First-principles data

Task: estimate the G0W0 from r²SCAN result for orthorhombic Zr3TaC4 (Cmmm, #65) (start: r²SCAN).
Answer: τe at 2 eV (G₀W₀) 11.1 fs, electron IMFP at 2 eV (G0W0) 8.7 nm, G0W0 hole lifetime at 2 eV 15.2 fs, hole IMFP at 2 eV (G0W0) 10.4 nm and electron IMFP at 5 eV (G0W0) 1.3 nm

Task: estimate the r2SCAN meta-GGA result for tetragonal Be3CoSe4 (I-42m, #121).
Answer: net magnetic moment μ 0.00 Bohr magnetons per atom

Q: What does r²SCAN+U give for orthorhombic Fe2MoO6 (Pbcn, #60)?
A: The largest atomic magnetic moment is 3.93 μ_B, the saturation magnetic polarisation Js is 0.00 T and the min(E_non-FM) − EFM is -101 meV per magnetic atom.

Task: estimate the r2SCAN meta-GGA result for YCu3Sc2S6 (P2/m).
Answer: incompressibility 76 GPa

Q: What does r2SCAN meta-GGA give for the cubic TiRhBi(3 1 1) surface (F-43m, #216) (remark: may be polar)?
A: The surface energy is 1.48 J/m2.

Task: estimate the r2SCAN meta-GGA result for monoclinic CuTa3O8 (P2_1/c, #14) (temperature: 300).
Answer: r2SCAN-BTE phonon thermal conductivity at room temperature, maximised over all directions 5.71 W/mK, κL (avg., isotopically pure, 300 K, r2SCAN-BTE) 4.70 W/mK, four-phonon (4ph) share of scattering among the phonons responsible for heat transport at room temperature from the Peierls–Boltzmann equation in r2SCAN 9.6 %, phonon mean free path at which the normalized cumulative κL reaches 0.5 (BTE with r2SCAN, T = 300 K) 15.7 nm, lattice thermal conductivity along the a axis at room temperature from the Boltzmann transport equation with r2SCAN 2.96 W/mK and BTE-calculated b-direction phonon thermal conductivity κph at room temperature in r2SCAN 5.42 W/mK

Experiment gives SiP (Cmc21) a volume of 20.64 Å³/atom (293 K, diffraction).
Q: What does r²SCAN+rVV10 give for rhombohedral silicon phosphide (R3m, #160)?
A: The average volume per atom is 20.6 Å³/atom.

Task: estimate the r²SCAN+rVV10 result for orthorhombic ZnSbAsO4 (Pbam, #55).
Answer: net magnetic moment μ 0.00 Bohr magnetons per atom

Experiment gives Ca3(BO3)2 (R-3c) a density of 3.096 g/cm³ (calculated from X-ray cell).
Q: What does r2SCAN meta-GGA give for Ca3(BO3)2 (Pnnm)?
A: The calculated density is 2.90 g/cm^3, the energy above the convex hull of competing phases is 28 meV per atom and the cohesive energy per atom is 6.36 eV/atom.

Task: estimate the r2SCAN meta-GGA result for orthorhombic ScCoB4 (Pbam, #55).
Answer: shear modulus 186 GPa and Young's modulus 441 GPa

Task: estimate the r2SCAN meta-GGA result for the orthorhombic Fe14GaAl(1 1 1) surface (Cmmm, #65).
Answer: surface energy 2.30 J/m2

Task: estimate the r2SCAN meta-GGA result for trigonal Na2YO2F (P-3m1, #164).
Answer: calculated density 3.85 g/cm^3, energy above the convex hull of competing phases 11 meV per atom and cohesive energy per atom 5.15 eV/atom

Q: What does r²SCAN+rVV10, from the optical spectrum give for orthorhombic Sc4As3Te (Cmmm, #65)?
A: The free-carrier plasma energy is 3.64 eV.

Task: estimate the r²SCAN+rVV10 result for tetragonal Cu2ZnGe5P8 (I-4m2, #119).
Answer: incompressibility 91 GPa

Q: What does r2SCAN meta-GGA give for tetragonal NdPt2B2C (I4/mmm, #139)?
A: The incompressibility is 210 GPa.

Q: What does HSE06+D3 give for AgZnAuSiTe4 (I-4)?
A: The theoretical band gap is 1.35 eV.

Q: What does HSE06 hybrid DFT give for rhombohedral CuBe4AlO6 (R-3m, #166) (temperature: 300)?
A: The c-axis lattice thermal conductivity at room temperature from the Boltzmann transport equation with HSE06 is 44.07 W/mK.

Task: estimate the r2SCAN meta-GGA result for monoclinic CaZnP2 (P2_1/m, #11).
Answer: E_f -0.81 eV/atom

Q: What does isotropic Eliashberg theory in r²SCAN give for TiMo2C2 (R-3m)?
A: The Tc (iso. Eliashberg, r2SCAN) is 12.8 K.

Q: What does r²SCAN+rVV10 give for the orthorhombic tin(II) selenide(1 0 0) surface (Pnma, #62)?
A: The surface energy is 0.30 J/m2.

Task: estimate the r²SCAN, for the best-conducting or the mean polarisation result for tetragonal Sr2Nd4Y2Bi4O6Te (I4/mmm, #139).
Answer: lowest plasmon excitation energy (polarization-averaged or polarized along the best-conducting direction) 2.10 eV

Q: What does r2SCAN meta-GGA give for the (10-11) surface of LaFe6Ni2TlSb24 (R-3) (no spin) (remark: may be polar)?
A: The surface energy is 0.82 J/m2.

Task: estimate the r2SCAN meta-GGA result for the MnP-type nickel germanide(1 0 1) surface (without spin polarization).
Answer: surface energy 1.50 J/m2

Q: What does r2SCAN meta-GGA give for VW2B6 (R-3m)?
A: The incompressibility is 322 GPa.

Task: estimate the r²SCAN+rVV10 result for cubic Ba3PbSe4 (Pm-3m, #221).
Answer: net magnetic moment μ 0.00 Bohr magnetons per atom

Task: estimate the r2SCAN meta-GGA result for hexagonal HfNiGa (P-62m, #189).
Answer: net magnetic moment μ 0.00 Bohr magnetons per atom

Measurements on HfCo (Pm-3m) find a volume of 15.84 Å³/atom (diffraction).
Task: estimate the DFT (PBEsol) result for B2 HfCo (Pm-3m).
Answer: average volume per atom 15.1 Å³/atom

Task: estimate the r2SCAN meta-GGA result for cubic MoCoGa (F-43m, #216).
Answer: calculated density 8.58 g/cm^3, energy above the convex hull of competing phases 86 meV per atom and cohesive energy per atom 4.48 eV/atom

Q: What does vdW-DF-cx give for RhTe2 (R-3m)?
A: The E_f is -0.32 eV/atom.

Task: estimate the r2SCAN meta-GGA result for cubic GaAl3 (Pm-3m, #221).
Answer: E_f 0.06 eV/atom

Q: What does HSE06 hybrid DFT give for chalcopyrite BeSnP2?
A: The net magnetic moment μ is 0.00 Bohr magnetons per atom.

Q: What does r2SCAN meta-GGA give for GaAl4As5 (R3m) (temperature: 300)?
A: The r2SCAN BTE lattice thermal conductivity along c at room temperature is 28.10 W/mK.